Within DFT-r2SCAN, thortveitite-type In2Ge2O7 [C2/m] is found to have a heat of formation of -1.84 eV per atom. Within r2SCAN+U, monoclinic Ni2O(SO4) [C2/m] is found to have a B0 of 77 GPa. monoclinic Fe5Ga2Si [C2/m] was studied in DFT-r2SCAN, where its B0 equals 151 GPa. Within r2SCAN+rVV10, orthorhombic Al2SnO4 [Ama2] is found to have an elastic shear modulus of 36 GPa and a Young's modulus (Y) of 92 GPa. Within a device simulation on DFT inputs, triclinic Ge4Se3S [P-1] (light: sun, lifetime: 1, gap: HSE06, bands: semilocal, electron mobility: 140, shift: 0.24) (remark: with an input set by hand) is found to have an electron mobility (μe) of the cell's absorber of 140.0 cm²/(V s). Within DFT-r2SCAN, monoclinic Zr2ZnAs [P21/m] is found to have a B0 of 130 GPa. FeB-type MnB [Pnma] was studied in DFT-r2SCAN, where its elastic shear modulus equals 194 GPa and its Young's modulus (Y) equals 471 GPa. monoclinic LiYO2 (10-1) was studied in DFT-r2SCAN, where its ionization potential equals 5.26 eV. Within PBEsol+DMFT at 600 K, paramagnetic, triclinic Lu2V2O7 [P-1] (double counting: following, bands: pbesol, kelvin: 600) (remark: probably too wide) is found to have a DMFT band gap in the paramagnetic phase of 1.47 eV. Ca2OsH6 [Fm-3m] was studied in DFT-r2SCAN, where its net magnetic moment μ equals 0.00 Bohr magnetons per atom. LiSiB [P63mc] was studied in DFT-HSE06, where its theoretical smallest direct band-gap energy Eg,dir equals 2.03 eV. Within DFT-r2SCAN, orthorhombic Fe3GaSi2 [P212121] is found to have an elastic shear modulus of 106 GPa and a Young's modulus (Y) of 263 GPa. monoclinic C2H4O2SeS [Pc] was studied in r2SCAN+D4, where its B0 equals 14 GPa. tetragonal Mg2RuO4 [P4122] was studied in r2SCAN+DMFT at 600 K, where its DMFT magnetic-ion character of the band-edge states (lesser of the two edge values, 0 if there is no gap or a broad band defines it) equals 0.00 %. Within DFT-r2SCAN, hexagonal TiCrIr2B2 [P-62m] is found to have a heat of formation of -0.67 eV per atom. Within DFT-r2SCAN, Ti2GeN [P63/mmc] is found to have an elastic shear modulus of 93 GPa and a Young's modulus (Y) of 239 GPa. trigonal Ba3In2WO9 [P-3m1] was studied in r2SCAN+rVV10, where its atomic volume equals 14.3 Å3/atom. orthorhombic PbS [Cmcm] was studied in r2SCAN+rVV10, where its atomic volume equals 25.9 Å3/atom. Experimentally, PbS (Fm-3m) has a volume of 25.86 Å³/atom (120 K, diffraction). Within the RPA on formation and cohesion (on r2SCAN's orbitals), hexagonal Hf3GeC2 [P63/mmc] is found to have an atomisation energy per atom within the random phase approximation (RPA) of 7.13 eV per atom and a compound formation energy from RPA total energies of -0.95 eV per atom. Within r2SCAN+rVV10, monoclinic Fe5Ge2 (112) [C2/m] is found to have an E_surf of 1.65 J/m2. Within DFT-r2SCAN, monoclinic MnAl5 (001) [C2/m] is found to have an E_surf of 1.04 J/m2. orthorhombic RbKS [Pnma] was studied in r2SCAN+rVV10, where its heat of formation equals -1.27 eV per atom. thiospinel CuTi2S4 was studied in DFT-r2SCAN, where its net magnetic moment μ equals 0.11 Bohr magnetons per atom. cubic RhPS [P213] was studied in r2SCAN+rVV10, where its theoretical density equals 6.11 g cm⁻³, its energy relative to the most stable decomposition products equals 17 meV atom⁻¹ and its cohesive energy equals 5.02 eV per atom. Experiment gives RhPS (pyrite type) a density of 6.14 g/cm³ (298 K, X-ray density).